DFT results

[r2SCAN meta-GGA] monoclinic Sr3PtTe4 (space group P21/m): volume per atom = 36 A^3/atom
[r²SCAN+U] spinel MnFe2O4, (110) face: E_surf = 1.6 J m-2
[r²SCAN+DMFT at 600 K with U = 4.1 eV, paramagnetic] calcite-type VBO3, u: 4.1, double counting: following, bands: r2scan, kelvin: 600: DMFT-calculated electronic gap of the paramagnet = 1.2 eV, largest long-lived local moment along one axis in paramagnetic DMFT = 1.98 μB, max. local √⟨m_z²⟩ (DMFT) = 2.16 μB
[r2SCAN meta-GGA] tetragonal ordered Ba0.5Ca0.5S (space group I41/amd): calculated smallest direct gap = 2.70 eV
[r²SCAN+U] ZnV5(PO4)4 (space group C2/m): modulus of rigidity = 77 GPa, elastic modulus = 198 GPa
[r2SCAN meta-GGA] calcium ferrite-type CaAl2O4, (100) face: E_surf = 1.4 J m-2
[r2SCAN meta-GGA] TbMnSi (space group P4/nmm): enthalpy of formation = -0.7 eV atom⁻¹
[r2SCAN meta-GGA] rhombohedral Co3Ni3Cu (space group R-3m) (remark: the magnetic order is undecided): magnetization M = 0.0 μB/atom
[r2SCAN meta-GGA] monoclinic Y2CoVN4 (space group P21/c): enthalpy of formation = -1.3 eV atom⁻¹
[r2SCAN meta-GGA] rhombohedral NaCa6Ni3O12 (space group R32): volume per atom = 11 A^3/atom
[derived from VASP (r²SCAN) and from the RPA on formation and cohesion (on r²SCAN's orbitals)] monoclinic TiMo2N4 (space group C2/m): unsigned error in the DFT E_form relative to RPA = 0.20 eV atom⁻¹
[r2SCAN meta-GGA] orthorhombic BeGa2GeN4 (space group C2221): density ρ = 5.39 g/cm3, energy above the lowest-energy combination of other phases = 65 meV per atom, cohesive energy per atom = 4.71 eV atom⁻¹
[HSE06 hybrid DFT] monoclinic Cu2Mg5V2O12 (space group C2/m): enthalpy of formation = -2.2 eV atom⁻¹
[r²SCAN+rVV10] monoclinic ZrSnW2N6 (space group C2/c): volume per atom = 15 A^3/atom
[r²SCAN+DMFT at 600 K] tetragonal Ba3Fe2Sc2GePO5 (space group I4mm), double counting: following, bands: r2scan, kelvin: 600: minimum of the magnetic-ion character at the VBM and at the CBM (DMFT, 0 if gapless or if the gap is set by a wide band) = 0.00 %
[r²SCAN+rVV10] tetragonal Ba3Mn4Zn4As4Te5 (space group P42/mmc): bulk modulus B_0 = 50 GPa
[r2SCAN meta-GGA] delafossite CuCoO2 (space group R-3m): volume per atom = 10 A^3/atom [expt.: volume 10.05 Å³/atom (diffraction)]
[r2SCAN meta-GGA] monoclinic Ge2NbO6 (space group P21/c): enthalpy of formation = -2.1 eV atom⁻¹
[r2SCAN meta-GGA] GaAlO3 (space group R3c): enthalpy of formation = -2.7 eV atom⁻¹
[r2SCAN meta-GGA] Ti6CrFe5N2 (space group Imma): bulk modulus B_0 = 175 GPa
[r2SCAN meta-GGA] tetragonal Li7SbSe2 (space group I4/mmm), (102) face (remark: may be polar): E_surf = 0.5 J m-2
[r²SCAN+rVV10] orthorhombic Zn2AlO2(AsO4) (space group Aem2): enthalpy of formation = -2.0 eV atom⁻¹
[r²SCAN+rVV10] Mg3O2Se (space group Imm2): magnetization M = 0.0 μB/atom
[r2SCAN meta-GGA] Ti2FeCoSi (space group Cm): max. atomic moment = 2.34 μB, spontaneous magnetization = 0.00 T, abs((N_↑ − N_↓)/(N_↑ + N_↓)) at E_F = 0.00 %, energy change from FM to the most stable non-FM ordering = -6 meV per magnetic atom
[r²SCAN+U] rhombohedral Na2FeIrO6 (space group R3): calculated E_g = 0.2 eV
[r²SCAN+U] spinel ZnCo2O4: magnetization M = 0.0 μB/atom
[r²SCAN+U] CsVF5 (space group Pnma): bulk modulus B_0 = 21 GPa
[r2SCAN meta-GGA] LaNiB (space group I41/acd): enthalpy of formation = -0.4 eV atom⁻¹
[derived from DFT (r²SCAN)] tetragonal Cs4Pb8Sn (space group I4mm), start: r²SCAN: r2SCAN mean-field band gap underlying one-shot GW = 0.99 eV
[r2SCAN meta-GGA] orthorhombic BeSiN2 (space group Pmc21): modulus of rigidity = 189.4 GPa, elastic modulus = 450 GPa
[r2SCAN meta-GGA] monoclinic La3Co2C3 (space group P21/c): enthalpy of formation = -0.2 eV atom⁻¹
[r2SCAN meta-GGA] NiInC (space group P3): enthalpy of formation = -0.1 eV atom⁻¹